DFT results

According to PBE+D3(BJ), cubic dilithium sulfide has an atomic volume of 14.4 Å³ per atom. In the lab, it shows a volume of 15.62 Å³/atom (diffraction).

According to LDA, Ti₃Ir₃GeSi₂ in P6̄, no. 174 has a near-Fermi-level density of states (DOS, window half-width ≈ 0.2 eV) of 0.725 states/eV per atom.

According to AM05, Si5Ge3Sn2 in R3m (remark: doubtful: it includes the strain energy of another functional's geometry) has an E_f of 0.11 eV/atom.

At the r²SCAN level, TiMoN₂ in P6̄m2, no. 187 (under biaxial strain of -1% in the (0001) plane) shows a near-Fermi-level density of states (DOS, window half-width ≈ 0.2 eV) of 0.486 states/eV per atom, an E_strain of 2.406 meV per atom and a mean in-plane stress (negative in compression) of -4.122 GPa.

According to rev-vdW-DF2, In2Ga3As5 in I-4m2 has a calculated band-gap energy of 0.00 eV. Experimentally, Ga0.6In0.4As (alloy, F-43m) has a band gap of 0.9 eV (polycrystal, direct, n-type, extrapolated to 0 K, optical absorption).

At the PBEsol level, ZrTaNb₂N₄ in Pmm2, no. 25 (biaxially strained by -3% in the (001) plane, cell otherwise fixed) shows a near-Fermi-level density of states (DOS, window half-width ≈ 0.2 eV) of 0.300 states/eV per atom, an E_strain of 51.12 meV per atom and a mean in-plane stress (negative in compression) of -27.02 GPa.

At the HSE06@PBE level, SnS₂ (stannic sulfide) in I4̄2d, no. 122 shows a calculated direct band gap of 2.580 eV. Measurements on SnS2 (P-3m1) find a smallest direct gap of 2.88 eV (optical measurement).

At the MACE-MPA-0 (machine-learned potential) level, CuV2S4 in Fd-3m (-1% biaxial strain in the (110) plane) shows an atomic volume of 17.0 Å³ per atom.

At the PBEsol level, Mg₂AsO₅ in Pnnm, no. 58 (uniaxially strained by -1% along [010]) shows a distance from As to its farthest first-shell neighbor of 1.712 Å and a mean lateral strain ε_lat of 0.242 %.

At the PBE+D3(BJ) level, Ca₆Sb₃Br₂Cl in P31m, no. 157 shows an atomic volume of 34.3 Å³ per atom.

According to r²SCAN, Ca₂WTeO₈ in I4̄, no. 82 has an atomic volume of 13.1 Å³ per atom.

At the r²SCAN level, α-Sr₂VO₄ in I4/mmm, no. 139 shows a net magnetization of 0.14 μ_B/atom.

According to r²SCAN, Si₅Ge₄Sn in R3m, no. 160 (at 2 gigapascals) has an atomic volume of 21.9 Å³ per atom.

At the PBE level, CoCu₃ in Pmmm, no. 47 shows an atomic volume of 11.7 Å³ per atom.

According to PBEsol, bcc lanthanum metal has an atomic volume of 35.0 Å³ per atom. When La (Fm-3m) is measured, the volume is 37.30 Å³/atom (diffraction).

According to PBEsol, SnC (tin monocarbide) in P6₃mc, no. 186 has an atomic volume of 15.9 Å³ per atom.

According to MACE-MPA-0 (machine-learned potential), BiRu2AsO6 in R3 (-1% biaxial strain in the (0001) plane) (remark: doubtful: it relaxed to a cell whose proportions differ from the given one's by over 8%) has an atomic volume of 12.7 Å³ per atom.

At the PBEsol level, InAlO₃ in C2/m, no. 12 (remark: doubtful) shows a hole effective mass (harmonic mean over directions) of 0.786 m₀.

According to PBEsol, SnSrHf2O6 in P4/mmm (remark: doubtful) has an electron effective mass m* of 0.47 m₀.

At the PBE+D3(BJ) level, GaAlNP in P3m1, no. 156 (biaxially strained by +1.6% in the (0001) plane, cell otherwise fixed) shows an E_strain of 6.009 meV per atom and a mean in-plane stress (negative in compression) of 3.906 GPa.

According to HSE06@PBE, Zn₂InGaO₅ in P6₃/mmc, no. 194 (under biaxial strain of +3% in the (0001) plane) has a calculated direct band gap of 3.063 eV. Experimentally, unstrained Zn2InGaO5 (P63/mmc) has a band gap of 3.23 eV (powder, optical gap).

At the PBEsol level, RuMn₃S₈ in R3̄, no. 148 shows a calculated band-gap energy of 0.00 eV.

At the HSE06@PBE level, GaAl₃N₄ in Pm, no. 6 shows a calculated direct band gap of 4.872 eV. When Al0.75Ga0.25N (alloy, wurtzite, P63mc) is measured, the band gap is 5.25 eV (film, 300 K, deep-UV photoluminescence).

At the r2SCAN+rVV10 level, Hf₂CoNi₃Si₄ in C222, no. 21 shows a near-Fermi-level density of states (DOS, window half-width ≈ 0.2 eV) of 0.411 states/eV per atom, a spin polarisation in the vicinity of the Fermi level of -0.91 % and a largest local spin magnetic moment μ_spin of 1.003 μB.

At the PBEsol level, InAgO in Cmme, no. 67 shows a density of 7.373 g/cm3, an average distance from each atom to its closest neighbor of 2.151 Å, a unit-cell edge length a of 6.789 Å, a lattice constant b of 8.679 Å, a c-axis lattice parameter of 3.649 Å and an average nearest-neighbor distance at the 2-coordinate Ag site of 2.104 Å.

At the PBEsol level, SnSi₂C₃ in P3m1, no. 156 shows a calculated band-gap energy of 0.64 eV.

At the r2SCAN+rVV10 level, B2NP in P-6m2 shows an atomic volume of 12.3 Å³ per atom.

According to PBE, a two-dimensional crystal of CuO (copper monoxide) has a WF of 4.95 eV.

At the PBE+SOC level, a two-dimensional crystal of Sc₂SSeTe shows an electron effective mass m* of 0.85 m₀.

At the MACE-MPA-0 (machine-learned potential) level, SrPbTi₂O₆ in I4mm, no. 107 shows a single-crystal elastic constant C11 of 279.9 GPa, a single-crystal elastic constant C12 of 75.42 GPa, a single-crystal elastic constant C13 of 71.92 GPa, a single-crystal elastic constant C33 of 79.39 GPa and a single-crystal elastic constant C44 of -3.01 GPa.

According to PBEsol, Fe₃Sn in Fm3̄m, no. 225 has a net magnetization of 1.58 μ_B/atom. Experimentally, Fe3Sn (P63/mmc) has a saturation moment per atom of 1.7 μB (single crystal, 2 K, SQUID magnetometry).

According to r²SCAN, Cs2SnBrClI4 in I4mm has a unit-cell edge length a of 8.227 Å, a c-axis lattice parameter of 11.36 Å, a density of 4.352 g/cm3 and an average distance from each atom to its closest neighbor of 3.024 Å.